## AgSbO3 (Fd-3m)
r2SCANh results
computed energy gap: 1.93 eV
lab value: optical gap 2.3 eV (at room temperature, by spectroscopic ellipsometry, on a polished pressed pellet)

## Nb₃Se₅Cl₇ (P2₁/m, monoclinic)
SCAN results
computed energy gap: 1.34 eV
lab value: band gap 1.49 eV (monoclinic, 300 K)

## berthierite (FeSb₂S₄) (Pnma, orthorhombic)
hybrid DFT (HSE06) results
computed energy gap: 1.97 eV

## cadmium tin phosphide chalcopyrite
r2SCAN0 results
computed energy gap: 2.08 eV
lab value: band gap 1.14 eV

## BiBa₆B₃S₁₂ (P2₁/c, monoclinic), geometry from r2SCAN plus rVV10 nonlocal correlation
r2SCANh results
computed energy gap: 3.48 eV

## NaInO2 (R-3m)
r2SCANh results
computed energy gap: 3.54 eV
lab value: band gap 3.85 eV (powder, diffuse reflectance)

## rock salt cobalt(II) oxide (Fm3̄m, cubic)
PBE0 results
computed energy gap: 4.27 eV

## 2D layered perovskite cesium antimony iodide, geometry from r2SCAN plus rVV10 nonlocal correlation
r2SCANh results
computed energy gap: 1.93 eV
lab value: band gap 2.05 eV (layered perovskite)

## TlCr5Se8 (C2/m), on the r2SCAN structure
LAK results
computed energy gap: 0.70 eV

## cotunnite (lead chloride) (Pnma, orthorhombic)
vdW-DF2 results
computed energy gap: 3.68 eV
lab value: band gap 4.86 eV (probably a direct gap, at an unstated temperature, from optical spectra, on microcrystals embedded in NaCl)

## Bi₂Mg₂Ca (P3̄m1, trigonal), geometry from r2SCAN plus rVV10 nonlocal correlation
G₀W₀@r2SCAN results
computed energy gap: 1.48 eV

## paraelectric antimony sulfoiodide
r2SCAN, corrected for spin-orbit coupling results
computed energy gap: 1.72 eV
lab value: optical gap 1.95 eV (paraelectric, 300 K, optical absorption edge)

## ordoñezite (zinc antimonate), at the r²SCAN equilibrium geometry
DD-RSH-CAM with spin-orbit coupling results
computed energy gap: 4.10 eV
lab value: band gap 3.38 eV (tri-rutile, single crystal, optical absorption)

## GdB₆ (gadolinium hexaboride) (Pm3̄m, cubic)
B3LYP results
computed energy gap: 0.00 eV

## TiOBr (titanium oxybromide) (Pmmn, orthorhombic), structure optimized with r2SCAN+rVV10+U
G₀W₀@HSE06 with spin-orbit coupling results
computed energy gap: 2.83 eV
lab value: band gap 1.65 eV (bulk)

## Mo₃Fe₂O₈ (P6₃mc, hexagonal), geometry: r2SCAN+U
mBJ results
computed energy gap: 1.16 eV
lab value: band gap 1.08 eV (300 K, ellipsometry)

## Cu₂CsI₃ (Cmcm, orthorhombic)
r2SCAN0 results
computed energy gap: 4.27 eV

## α-calcium fluoride
HSEsol results
computed energy gap: 9.44 eV
lab value: band gap 11.8 eV

## m-zirconia
r2SCANh results
computed energy gap: 5.05 eV
lab value: band gap 5.5 eV

## rock-salt EuSe (Fm-3m)
PBE0 results
computed energy gap: 1.62 eV
lab value: optical gap 1.78 eV (absorption edge)

## beta-potassium sulfate
B3LYP results
computed energy gap: 7.24 eV

## Cu3N (Pm-3m)
hybrid DFT (HSE06) results
computed energy gap: 0.97 eV
lab value: band gap 1.75 eV

## CsCl-type cesium auride
MS2 results
computed energy gap: 0.97 eV
lab value: optical gap 2.6 eV (CsCl type, 298 K)

## zinc blende gallium antimonide, geometry from r2SCAN plus rVV10 nonlocal correlation
HISS results
computed energy gap: 1.20 eV
lab value: band gap 0.7 eV (zincblende, 300 K)

## OsSb₂ (osmium diantimonide) (Pnnm, orthorhombic), at the r²SCAN equilibrium geometry
G₀W₀@r2SCAN results
computed energy gap: 0.72 eV
lab value: band gap 0.2 eV

## Tl₂TeBr₆ (P4/mnc, tetragonal)
r2SCAN+D4 results
computed energy gap: 2.24 eV
lab value: optical gap 2.06 eV (optical)

## filled skutterudite Ru₄CeP₁₂
B3LYP results
computed energy gap: 0.53 eV
lab value: optical gap 0.2 eV (filled skutterudite, optical)

## W₂BiSmO₉ (Pnma, orthorhombic)
hybrid DFT (HSE06) results
remark: 4f levels left out
computed energy gap: 4.40 eV

## Sc₂Cu₂Sr₃O₅S₂ (I4/mmm, tetragonal)
PBE0 results
computed energy gap: 3.75 eV
lab value: optical gap 3.1 eV (at an unstated temperature)

## ilmenite-type nickel titanate, geometry: r2SCAN+U
G₀W₀@r2SCAN+U with spin-orbit coupling results
computed energy gap: 4.31 eV

## forsterite (Mg2SiO4) (Pnma), on the r2SCAN structure
DD-RSH-CAM results
computed energy gap: 9.11 eV
lab value: band gap 8.8 eV (forsterite, olivine, approximate)

## wurtzite AlN (P63mc), on the r2SCAN structure
HSE06 with spin-orbit coupling results
computed energy gap: 5.60 eV
lab value: band gap 6.28 eV